rock-salt HfN (space group Fm-3m) was studied in r2SCAN+rVV10, where its bulk modulus equals 297 GPa. When it is measured, the bulk modulus is 260 GPa. Within MACE-MPA-0 (machine-learned potential), cuprite-type Ag2O (space group Pn-3m) is found to have a bulk modulus of 61 GPa. Within PET-OMat-S (machine-learned potential), YAl2 (space group Fd-3m) is found to have a bulk modulus of 75 GPa. Measurements on it find a bulk modulus of 80 GPa. Within PBE, ZrSiO4 (space group Cmmm) is found to have a bulk modulus of 231 GPa. Experimentally, ZrSiO4 (zircon, I41/amd) has a bulk modulus of 233.3 GPa (293 K, resonant ultrasound spectroscopy). Cd2SeTe (space group R3m) (on the lattice of Hg2SeTe) was studied in Stillinger-Weber (force field), where its bulk modulus equals 47 GPa. NbAs (space group I41md) (with the lattice vectors of NbP) was studied in SevenNet-l3i5 (machine-learned potential), where its bulk modulus equals 284 GPa. Measurements on NbAs (tetragonal, I41md) find a bulk modulus of 180 GPa (high-pressure XRD). Within SCAN, cubic Li3Sb (remark: doubtful: the result may have an error that comes from the set-up or the analysis) is found to have a bulk modulus of 29 GPa. ZnHgS2 (space group P3m1) was studied in optB88-vdW, where its bulk modulus equals 61 GPa. ScTe (space group Fm-3m) was studied in PET-OMat-S (machine-learned potential), where its bulk modulus equals 64 GPa. Li2VFeS4 (space group C2/m) was studied in SevenNet-0 (machine-learned potential), where its bulk modulus equals 49 GPa. Pb3BrI5 (space group P3m1) was studied in LDA, where its bulk modulus equals 17 GPa. Within PBE+D3(BJ), Al2TeSe (space group R3m) is found to have a bulk modulus of 28 GPa. W2TeS6O3 (space group Cmmm) was studied in PET-OMat-S (machine-learned potential), where its bulk modulus equals 72 GPa. Within SevenNet-0 (machine-learned potential), CuBaF3 (space group Pm-3m) is found to have a bulk modulus of 69 GPa. Within r2SCAN, rock-salt SrS (space group Fm-3m) is found to have a bulk modulus of 52 GPa. In experiments on it, the bulk modulus is 58 GPa. TlNa2AgO2 (space group I4mm) was studied in PBEsol, where its bulk modulus equals 39 GPa. cubic Laves phase Au2Pb was studied in PBEsol (remark: doubtful: differences from other cells or methods may come from unequal k-meshes, smearings or other settings), where its bulk modulus equals 106 GPa. InGa2AsSb2 (space group I-4m2) was studied in PET-MAD-S 1.6 (machine-learned potential), where its bulk modulus equals 50 GPa. Within LDA, Ga3InN4 (space group Pm-3m) is found to have a bulk modulus of 224 GPa. Within PET-OMat-S (machine-learned potential), Pd4GeSi3 (space group Pm) is found to have a bulk modulus of 137 GPa. Li2MgPb (space group P63/mmc) was studied in MACE-MPA-0 (machine-learned potential), where its bulk modulus equals 29 GPa. Within PBEsol, SnGe (space group P3m1) is found to have a bulk modulus of 50 GPa. HfSnS4 (space group P-3m1) was studied in PET-OMat-S+D3(BJ) (machine-learned potential), where its bulk modulus equals 41 GPa. Cs2AgGaF6 (space group Fm-3m) was studied in PBE, where its bulk modulus equals 46 GPa.